{"formula": "TiBi2PbO6", "sg": "No. 25", "xc": "DFT-r2SCAN", "volume [Å³/atom]": 17.1}
{"formula": "cubic boron monoarsenide", "xc": "DFT-r2SCAN", "volume [Å³/atom]": 13.7, "observed": "volume = 13.63 Å³/atom (diffraction)"}
{"formula": "Na5In3O4", "sg": "No. 139", "xc": "MACE-MPA-0 (machine-learned potential)", "lowest optical phonon at the zone centre (negative if imaginary) [cm⁻¹]": -77.74}
{"formula": "SnGe2N4", "sg": "Imma", "case": "-1% biaxial strain in the (001) plane", "xc": "PET-OMAD-S (machine-learned potential)", "volume [Å³/atom]": 10.9}